First-principles data

Formula  Symmetry  lab value  Functional  Result
Hg2Al  P21/m  -  HISS  density of states within about 0.2 eV of the Fermi level 0.299 states/eV per atom
FeAl  Cmcm  FeAl (Pm-3m): ordered moment = 0 μB (for Fe)  LDA  density of states within about 0.2 eV of the Fermi level 0.747 states/eV per atom; mean Fermi velocity 2.509 10⁵ m/s; spin polarisation near the Fermi level -36.26 %; largest spin moment on one atom 1.344 μB